First-principles data

| compound | space group | case | functional | remark | volume [A^3/atom] | observed |
|---|---|---|---|---|---|---|
| K2CeAg2S4 | No. 12 | uniaxially strained by -4.5% along [001] | PET-OMat-S+D3(BJ) (machine-learned potential) | - | 23 | - |
| LuCl3 | No. 59 | - | HSE06+D3 | - | 28 | - |
| BaFeCoO6 | No. 149 | 1.5 GPa | r2SCAN-L | - | 13 | - |
| Cd2SnSSe2 | No. 164 | - | DFT-PBEsol | - | 23 | - |
| PSeF3 | No. 31 | 8 GPa | rev-vdW-DF2 | - | 14 | - |
| C3H6N2S | No. 14 | - | rVV10 | - | 9 | volume = 9.55 Å³/atom (120 K, diffraction) |
| Li7BiO6 | R3 | - | DFT (r2SCAN) | - | 10 | - |
| CuAl2AsSe2 | No. 119 | - | PET-MAD-S 1.6 (machine-learned potential) | - | 22 | - |
| B2 CoGa | No. 221 | - | WC | - | 12 | volume = 11.98 Å³/atom (diffraction) |
| C10H8N2S | No. 2 | 3 GPa | HSE06+D3(BJ) | - | 9 | C10H8N2S (P-1) at ambient pressure: volume = 10.49 Å³/atom (120 K, diffraction) |
| V2MnIr9 | No. 123 | - | hybrid DFT (HSE06) | not the ground state | 14 | - |
| S | No. 136 | 4 GPa | HSE06+D3(BJ) | - | 19 | S (Fddd) at ambient pressure: volume = 26.15 Å³/atom (293 K, diffraction) |
| FeNiAg2 | No. 99 | - | PET-OMat-S (machine-learned potential) | - | 15 | - |
| 6R-TaSe2 | - | +1% (0001) biaxial strain | rVV10 | - | 23 | unstrained TaSe2 (P63/mmc): volume = 21.58 Å³/atom (diffraction) |
| V2Ti3Si4 | No. 14 | - | PET-OMAD-S (machine-learned potential) | - | 14 | - |
| Sc6TeO4 | No. 12 | - | hybrid DFT (HSE06) | - | 15 | - |
| CoNi3Cu3 | No. 107 | - | DFT-PBEsol | - | 11 | - |
| MoF6 | No. 162 | 0.5 GPa | r2SCAN+D3(BJ) | - | 13 | MoF6 (Pnma) at ambient pressure: volume = 14.16 Å³/atom (diffraction) |
| InGeTe3 | No. 162 | - | r2SCAN+rVV10 | - | 32 | - |
| MoFe4Au | No. 216 | +2% (001) biaxial strain | EAM (force field) | - | 13 | - |
| AuZn5 | No. 38 | - | PET-MAD-S 1.6 (machine-learned potential) | - | 15 | - |
| tetragonal perovskite SrSnO3 | - | 3 GPa | hybrid DFT (HSE06) | - | 13 | SrSnO3 (Pnma) at ambient pressure: volume = 13.13 Å³/atom (diffraction) |
| 2H-TaS2 | - | -0.5% (0001) biaxial strain | optB88-vdW | - | 19 | unstrained TaS2 (P63/mmc): volume = 19.18 Å³/atom (diffraction) |
| TaW2C | No. 65 | - | vdW-DF3-opt1 | - | 14 | - |